{"compound": "pyrophanite (MnTiO3)", "space_group": "R-3", "method": "Boltzmann equation in the hybrid HSE06", "remark": "without scattering by spins", "κL,max/κL,min at 300 K (HSE06, BTE)": 1.18, "lattice thermal conductivity along the least conductive direction at 300 K (BTE, HSE06) [W/m·K]": 6.32, "orientation-averaged phonon thermal conductivity at 300 K calculated with the HSE06 hybrid functional [W/m·K]": 7.06}
{"compound": "tetragonal PdSO4 (palladium(II) sulfate)", "space_group": "P42/m, no. 84", "method": "r2SCAN", "mean atomic volume [Å³/atom]": 13.7}
{"compound": "(101)-oriented monoclinic Sr2MgGe2N2 surface", "space_group": "P21/m, no. 11", "method": "r2SCAN", "surface energy σ [J/m²]": 0.81}
{"compound": "triclinic PbAuO2", "space_group": "P-1, no. 2", "method": "HSE06", "calculated band gap Eg [eV]": 1.28}
{"compound": "trigonal SrTiTeO6", "space_group": "P312, no. 149", "method": "r2SCAN", "bulk elastic modulus [GPa]": 103}
{"compound": "tetragonal Ag2ZnGeTe4", "space_group": "I-4, no. 82", "method": "r2SCANh", "calculated band gap Eg [eV]": 0.95}
{"compound": "Sr5TaN5", "space_group": "Pbcm", "method": "r2SCAN", "calculated band gap Eg [eV]": 1.51}
{"compound": "rhombohedral Ta7W", "space_group": "R-3m, no. 166", "method": "r2SCAN+rVV10", "second-highest principal plasma energy divided by the highest": 1, "flat-surface solar absorptance [%]": 33, "T_vis (daylight, 10 nm thick film) [%]": 36, "Q_LSP (−ε′/ε″) at 1064 nm": 3.66, "R(1064 nm) [%]": 92, "absolute reflectance anisotropy between polarizations at 1064 nm [points]": 0}
{"compound": "trigonal Ba2Ga3Sn", "space_group": "P3m1, no. 156", "system": "spin-orbit: if heavy", "method": "Ziman's formula (on r2SCAN's electron-phonon coupling, with PBEsol's spin-orbit correction)", "relative increase in electron-phonon resistivity with temperature at 300 K in r²SCAN (spin-orbit correction included, if any) [% per K]": 0.345}
{"compound": "tetragonal BiIn4Te3", "space_group": "I4/mmm, no. 139", "method": "r2SCAN+rVV10", "magnetic moment [μB/atom]": 0.00}
{"compound": "orthorhombic Y2MoO5", "space_group": "Pnma, no. 62", "method": "r2SCAN+U", "r2SCAN+U BTE phonon MFP at 50% thermal conductivity accumulation at 300 K [nm]": 48.0, "Γ_4ph/Γ_total of heat-carrying phonons at 300 K (r2SCAN+U, BTE) [%]": 3.2}
{"compound": "orthorhombic MgZnSnO4", "space_group": "Imma, no. 74", "method": "HSE06", "ΔEf [eV/atom]": -1.98}
{"compound": "orthorhombic NaGaO2 (sodium gallate)", "space_group": "Pna21, no. 33", "method": "G0W0 with the Bethe-Salpeter equation (from r2SCAN)", "calculated optical energy gap from BSE on top of G0W0 [eV]": 5.26, "G0W0-BSE energy of the first direct exciton [eV]": 5.26, "calculated electron–hole binding energy counted in the optical gap E_opt [eV]": 0.53}
{"compound": "monoclinic Nd2O2(O2)", "space_group": "C2/m, no. 12", "method": "HSE06", "remark": "4f levels left out", "calculated Eg^dir [eV]": 5.52, "calculated band gap including spin-orbit coupling [eV]": 5.30}
{"compound": "monoclinic Cu2CdSnSe2S2", "space_group": "C2, no. 5", "method": "PBEsol with ACBN0's U's", "⟨U_p⟩ (ACBN0, most electronegative anion) [eV]": 0.80}
{"compound": "K2TeO4", "space_group": "P21/c", "method": "r2SCAN+rVV10", "ΔEf [eV/atom]": -1.61}
{"compound": "Zr6FeGa2", "space_group": "P-62m", "method": "r2SCAN", "bulk elastic modulus [GPa]": 104}
{"compound": "trigonal BaSr2O3", "space_group": "P-3m1, no. 164", "method": "r2SCAN", "mean atomic volume [Å³/atom]": 18.5}
{"compound": "ZrOTe", "space_group": "P4/nmm", "system": "temperature: 300", "method": "Boltzmann equation in the hybrid HSE06+D3", "direction-averaged lattice thermal conductivity κ_lat at 300 K from the HSE06 phonon BTE [W/m·K]": 11.31, "lattice thermal conductivity along the least conductive direction at 300 K (BTE, HSE06) [W/m·K]": 2.81, "κL,max/κL,min at 300 K (HSE06, BTE)": 5.54, "mean relative phonon linewidth at 300 K (BTE, HSE06) [%]": 1.30, "κC/(κP + κC) at 300 K (phonon BTE, HSE06) [%]": 1.00}
{"compound": "rhombohedral ordered MgTe0.5Se0.5", "space_group": "R3m, no. 160", "method": "r2SCAN, of the electrons alone, at long wavelengths", "optical anisotropy Δn": 0.005, "index of refraction (n)": 2.161}
{"compound": "monoclinic Na6GaGe2", "space_group": "C2/m, no. 12", "method": "r2SCAN+rVV10", "magnetic moment [μB/atom]": 0.00}
{"compound": "half-Heusler ScAuSn", "space_group": "F-43m", "method": "r2SCAN+rVV10", "mean atomic volume [Å³/atom]": 22.2, "lab value": "volume = 22.04 Å³/atom (diffraction)"}
{"compound": "orthorhombic GeH4 (germanium tetrahydride)", "space_group": "P212121, no. 19", "method": "r2SCAN+D4", "ω_max(Γ) without LO-TO splitting [cm⁻¹]": 2190}
{"compound": "(210)-oriented cubic Fe13Ga3 surface", "space_group": "Pm-3m, no. 221", "method": "r2SCAN", "surface energy σ [J/m²]": 2.21}
{"compound": "orthorhombic NbCuGa", "space_group": "Amm2, no. 38", "method": "r2SCAN", "magnetic moment [μB/atom]": 0.00}
{"compound": "CaNiIn4", "space_group": "Cmcm", "method": "r2SCAN", "calculated band gap Eg [eV]": 0.00}
{"compound": "orthorhombic Sr2GaN", "space_group": "Pnma, no. 62", "method": "r2SCAN", "bulk elastic modulus [GPa]": 43}
{"compound": "(010)-oriented orthorhombic Rb2GeP2 surface", "space_group": "Ibam, no. 72", "method": "r2SCAN+rVV10", "surface energy σ [J/m²]": 0.26}
{"compound": "perovskite calcium zirconium sulfide", "method": "r2SCAN+rVV10", "calculated band gap Eg [eV]": 1.53}
{"compound": "MnP-type zirconium monotelluride", "method": "the Boltzmann equation for a metal (on r2SCAN's electron-phonon coupling, with PBEsol's spin-orbit correction)", "electron mean free path λ at 300 K (r2SCAN, with any SOC correction) [nm]": 5.7, "ρph(300 K) [μΩ·cm]": 85.85, "r2SCAN resistivity of a square wire of width 8 nm at 300 K, including any spin-orbit correction [μΩ·cm]": 105.0, "r2SCAN Drude scattering time τ of electrons at 300 K, including any SOC correction [fs]": 15.0, "maximum-to-minimum directional resistivity ratio from r2SCAN with any spin-orbit coupling correction": 1.58, "phonon-limited resistivity at 300 K along the most conductive direction (r2SCAN, with any spin-orbit correction) [μΩ·cm]": 73.08}
{"compound": "hexagonal TlScS2", "space_group": "P63/mmc, no. 194", "method": "r2SCAN with the gap of HSE06, with independent particles", "Im(ñ) of the film at 193 nm": 2.43, "refractive index n of the film at 193 nm": 1.84}
{"compound": "trigonal Pb2Bi2Te5", "space_group": "P-3m1, no. 164", "method": "r2SCAN+rVV10, from the Fermi surface", "⟨ωp⟩ [eV]": 0.93}